Computed values

| compound | space group | system | functional | remark | result | measured |
|---|---|---|---|---|---|---|
| gray Se | - | - | PBEsol | doubtful: it relaxed to a cell whose proportions differ from the given one's by over 8% | Hill shear modulus 19.94 GPa; polycrystalline Young's modulus (Hill) 48.70 GPa; elastic tensor component C11 37.21 GPa; elastic tensor component C12 10.39 GPa; elastic tensor component C13 28.25 GPa | shear modulus 6.6 GPa (trigonal gray, polycrystal), Young's modulus 24 GPa, C11 18.7 GPa (hexagonal, single crystal, 300 K), C12 6.6 GPa (at room temperature, on a single crystal), C13 25.2 GPa (trigonal, single crystal, 298 K) |
| GeZrO₃ | No. 221 | in the unit cell of SnZrO₃ | MACE-MPA-0 (machine-learned potential) | - | Hill shear modulus 37.05 GPa; polycrystalline Young's modulus (Hill) 102.3 GPa; elastic tensor component C11 249.0 GPa; elastic tensor component C12 90.24 GPa; elastic tensor component C44 21.00 GPa; Hill-averaged Poisson ratio 0.381 | - |
| Ge3C | Cm | - | GFN1-xTB (tight binding) | - | Hill shear modulus 40.03 GPa; polycrystalline Young's modulus (Hill) 105.0 GPa | - |
| ordered Ga₀.₇₅Al₀.₂₅As₀.₇₅Sb₀.₂₅ | No. 156 | - | PBEsol | doubtful | Hill shear modulus 28.09 GPa; polycrystalline Young's modulus (Hill) 73.33 GPa; elastic tensor component C11 97.02 GPa; elastic tensor component C12 56.56 GPa; elastic tensor component C13 30.33 GPa; elastic tensor component C33 137.7 GPa | - |
| RuTaO4 | Cmmm | - | SevenNet-0 (machine-learned potential) | - | Hill shear modulus 65.59 GPa; polycrystalline Young's modulus (Hill) 180.2 GPa | - |
| Ta₅P₆ | No. 193 | - | PET-OMat-S (machine-learned potential) | - | Hill shear modulus 61.39 GPa; polycrystalline Young's modulus (Hill) 153.6 GPa; elastic tensor component C11 177.8 GPa; elastic tensor component C12 68.14 GPa; elastic tensor component C13 74.67 GPa; elastic tensor component C33 138.3 GPa | - |
| ordered ZrS₀.₅Se₁.₅ | No. 156 | - | GFN1-xTB (tight binding) | doubtful: it relaxed to a cell whose proportions differ from the given one's by over 8% | Hill shear modulus 16.12 GPa; polycrystalline Young's modulus (Hill) 42.85 GPa; elastic tensor component C11 90.57 GPa; elastic tensor component C12 27.91 GPa; elastic tensor component C13 23.73 GPa | - |
| Sr₂LaTaAs₄ | No. 12 | - | MACE-MPA-0 (machine-learned potential) | - | Hill shear modulus 34.45 GPa; polycrystalline Young's modulus (Hill) 86.51 GPa; Hill-averaged Poisson ratio 0.256; speed of sound (longitudinal, polycrystalline) 4.121 km/s; transverse elastic wave velocity in the polycrystal 2.362 km/s; Debye temperature Θ_D from the average sound velocity 261.3 K | - |
| CoAgCu | No. 156 | - | MACE-MPA-0 (machine-learned potential) | - | Hill shear modulus 43.53 GPa; polycrystalline Young's modulus (Hill) 116.8 GPa; elastic tensor component C11 218.3 GPa; elastic tensor component C12 113.5 GPa; elastic tensor component C13 63.43 GPa; elastic tensor component C33 198.6 GPa | - |
| V₂Mo₂O₁₁ | No. 166 | - | PBE+D3(BJ) | - | Hill shear modulus 31.63 GPa; polycrystalline Young's modulus (Hill) 80.11 GPa; elastic tensor component C11 165.7 GPa; elastic tensor component C12 73.61 GPa; elastic tensor component C13 27.46 GPa | - |
| Al4NP3 | R3m | - | GFN1-xTB (tight binding) | - | Hill shear modulus 34.45 GPa; polycrystalline Young's modulus (Hill) 89.26 GPa; elastic tensor component C11 124.9 GPa; elastic tensor component C12 53.84 GPa; elastic tensor component C13 39.69 GPa; elastic tensor component C33 138.7 GPa | - |
| Ga₅AlN₆ | No. 8 | - | PET-OMat-S (machine-learned potential) | - | Hill shear modulus 114.8 GPa; polycrystalline Young's modulus (Hill) 281.6 GPa; Hill-averaged Poisson ratio 0.227; empirically predicted hardness H_V 17.34 GPa; speed of sound (longitudinal, polycrystalline) 7.682 km/s; transverse elastic wave velocity in the polycrystal 4.568 km/s | - |